Simulation summary

rev-vdW-DF2 run on PbSnSSe (Pm), ε = -2.25% along [010], all other strain components zero (remark: doubtful: the k-points may have missed a band edge, or a crossing of bands) finished: hole eff. mass (directional harmonic avg.) = 0.409 m_0
DFT-PBE run on TaMnPtAl (F-43m) finished: density of electronic states g(E) within roughly 0.2 eV on either side of the Fermi level = 0.731 states/eV per atom, Fermi-surface average of v_F = 2.547 10⁵ m/s, spin polarization P close to the Fermi level = 43.58 %, maximum site-projected spin moment = 0.679 μB
HSEsol run on GdNa3Br6 (R3), +1.5% axial strain in the [0001] direction finished: net spin moment = 0.70 μB per atom
HSE06@PBE run on alpha-Ga2O3 (R-3c) finished: computed E_g = 4.41 eV [lab value: band gap = 5.1 eV (α, corundum)]
SevenNet-l3i5 (machine-learned potential) run on GaInBAs3 (P3m1) finished: Hill-averaged shear modulus G_H = 19.77 GPa, isotropic Young's modulus in the Voigt–Reuss–Hill (VRH) scheme = 53.17 GPa, C11 = 73.38 GPa, C12 = 45.85 GPa, C13 = 38.40 GPa, C33 = 133.7 GPa
SevenNet-0 (machine-learned potential) run on LaLuO3 (P3m1) finished: minimum optical phonon frequency ω_min at the Γ point (imaginary modes negative) = 88.94 cm⁻¹
MACE-MPA-0+D3(BJ) (machine-learned potential) run on SnGeSi4O12 (C2) finished: volume = 13.5 Å³ per atom
PET-OMAD-S (machine-learned potential) run on WZr3Hf3N7 (I4mm) finished: ΔH_f = -1.66 eV atom⁻¹
HSE06@PBE run on cubic ZrPbO3 (Pm-3m), starting from the Pm-3m structure finished: computed minimum vertical band gap = 3.479 eV
PET-MAD-S 1.6 (machine-learned potential) run on SnGe2Si7 (R3m), +0.75% biaxial strain in the (0001) plane finished: strain energy = 1.234 meV atom⁻¹, direction-averaged in-plane stress σ_ip (positive for tension) = 1.215 GPa
DFT-PBEsol run on Li4PH (I41/a) finished: volume = 14.0 Å³ per atom
MACE-MPA-0 (machine-learned potential) run on Sn3SiGe2O12 (P2) finished: ΔH_f = -1.82 eV atom⁻¹
DFT-r2SCAN run on ZnCd3Te4 (Cm), -3% biaxial strain parallel to (001) finished: hole eff. mass (directional harmonic avg.) = 0.269 m_0, direction-averaged in-plane stress σ_ip (positive for tension) = -1.903 GPa
rVV10 run on ZrSi3C2Ge2 (P3m1) finished: ρ = 4.564 g/cm³, mean NN distance = 2.137 Å, a = 3.248 Å, c-axis lattice parameter = 13.73 Å, avg. 1NN shell distance (Zr site) = 2.282 Å
rev-vdW-DF2 run on Ta3NbC4 (Cmmm), -3% uniaxial strain along [010], other dimensions held finished: density of electronic states g(E) within roughly 0.2 eV on either side of the Fermi level = 0.316 states/eV per atom, strain energy = 26.33 meV atom⁻¹, uniaxial stress σ (positive in tension) = -27.13 GPa
DFT-PBE run on 2H-SiC (P63mc), +0.75% biaxial strain in the (0001) plane finished: minimum optical phonon frequency ω_min at the Γ point (imaginary modes negative) = 266.5 cm⁻¹
DFT-PBE run on Ga3Co2Pr7 (Cm) finished: volume = 26.0 Å³ per atom
PET-OMat-S (machine-learned potential) run on AlTlF4 (I4/mcm), +0.75% biaxial strain parallel to (110) finished: volume = 14.8 Å³ per atom [lab value: unstrained AlTlF4 (I4/mcm): volume = 14.11 Å³/atom (diffraction)]
PBE+D3(BJ) run on ScSbSe2Te (R3m) finished: CBM effective mass = 1.38 m_0
GFN1-xTB (tight binding) run on ReMo3S8 (P-6m2), +4.5% shear deformation between [1-100] and [11-20] finished: density of electronic states g(E) within roughly 0.4 eV on either side of the Fermi level = 0.208 states/eV per atom, strain energy = 4.189 meV atom⁻¹, stress in shear = 1.668 GPa
DFT-PBE run on VNbCrN3 (P-62m) finished: ρ = 6.539 g/cm³, mean NN distance = 1.950 Å, a = 5.001 Å, c-axis lattice parameter = 5.578 Å
BLYP run on BeLiP (P4/nmm) finished: volume = 13.5 Å³ per atom [lab value: volume = 13.15 Å³/atom (diffraction)]
DFT-r2SCAN run on GaYN2 (R-3m) finished: computed minimum vertical band gap = 2.486 eV
PET-OMat-S (machine-learned potential) run on GaAl2Au3Se6 (Cm) finished: volume = 26.6 Å³ per atom